Calculated properties

* trigonal SrMgSi2F12 (space group P-3, No. 147): r2SCAN ΔEf -3.69 eV/atom
* triclinic Mg3MoN4 (space group P-1, No. 2): HSE06 calculated minimum vertical gap between the valence and conduction bands 2.52 eV
* Cu3FeGa2Rh2O9 (space group P-6m2): r²SCAN+U, by a search for non-collinear orders net magnetic moment (non-collinear calculation) 0.00 μB per formula unit
* Be15SiB2C6 (space group P-4m2): r2SCAN shear modulus G 222 GPa, elastic modulus 483 GPa
* monoclinic FeO (space group C2/c, No. 15): r²SCAN+U compression modulus 150 GPa [experimental value: FeO (wüstite, Fm-3m): bulk modulus 154 GPa (298 K, Drickamer press XRD compression)]
* monoclinic GaHfSbO6 (space group Pc, No. 7): r²SCAN+rVV10 ΔEf -2.51 eV/atom
* monoclinic Co2Ru5 (space group C2/m, No. 12): r2SCAN mass density 11.52 g cm⁻³, energy relative to the most stable decomposition products 25 meV per atom, total DOS at the Fermi energy 0.84 per eV per atom
* Ti3V2Os3 (space group R-3m): OFR2 mass density 11.93 g cm⁻³, total DOS at the Fermi energy 0.55 per eV per atom
* monoclinic CoSnGe (space group Pc, No. 7): r2SCAN ΔEf 0.03 eV/atom
* hexagonal Sr2YF7 (space group P63/mmc, No. 194): r2SCAN ΔEf -4.23 eV/atom
* tetragonal NaSrMgBiTe (space group P4/nmm, No. 129): HSE06 with spin-orbit coupling offset of the lowest direct bandgap above the fundamental bandgap (HSE06 hybrid functional with spin–orbit interaction) 0.00 eV, HSE06 band gap reduction due to spin-orbit coupling 0.56 eV
* orthorhombic BiNi2TiO6 (space group P212121, No. 19): r²SCAN+U+rVV10 maximum local magnetic moment 1.65 μB, magnetisation μ0M 0.32 T, min(E_non-FM) − EFM 3 meV per magnetic atom
* monoclinic V(AsO4)F (space group C2/m, No. 12): r²SCAN+U+rVV10 maximum local magnetic moment 0.80 μB, magnetisation μ0M 0.00 T, min(E_non-FM) − EFM -1 meV per magnetic atom
* monoclinic Zn3Te2Se (space group Cc, No. 9): r²SCAN+rVV10 net magnetic moment μ 0.00 μB/atom
* hexagonal MnFeC (space group P63mc, No. 186): PBEsol ΔEf 0.00 eV/atom
* orthorhombic Sr2ZnSiS5 (space group Pbca, No. 61): r2SCAN calculated minimum vertical gap between the valence and conduction bands 3.31 eV
* rhombohedral BaZr(BO3)2 (space group R-3c, No. 167): r2SCAN volume 13.2 Å³ per atom [experimental value: BaZr(BO3)2 (R3c): volume 13.07 Å³/atom (diffraction)]
* monoclinic CuAuS2 (space group C2/m, No. 12): r²SCANh volume 20.7 Å³ per atom
* LiScCrAs2 (space group Pnma): r²SCAN+rVV10 ΔEf -0.80 eV/atom
* orthorhombic Ti3W4B8 (space group Immm, No. 71): r2SCAN shear modulus G 232 GPa, elastic modulus 553 GPa
* trigonal NbV2Se6 (space group P-31m, No. 162), double counting: fixed, bands: r2scan, kelvin: 600: r²SCAN+DMFT at 600 K with a fixed double counting minimum of the magnetic-ion character at the VBM and at the CBM (DMFT, 0 if gapless or if the gap is set by a wide band) 0.00 %
* CaFe8As24 (space group Pm-3): r2SCAN mass density 6.60 g cm⁻³, energy relative to the most stable decomposition products 19 meV per atom, cohesive energy 3.45 eV/atom, total DOS at the Fermi energy 0.35 per eV per atom
* orthorhombic W3Sn2 (space group Pmma, No. 51): r2SCAN mass density 11.40 g cm⁻³, energy relative to the most stable decomposition products 68 meV per atom, cohesive energy 6.02 eV/atom, total DOS at the Fermi energy 0.30 per eV per atom
* Ba2CrRuO6 (space group P63mc): r2SCAN calculated minimum vertical gap between the valence and conduction bands 0.90 eV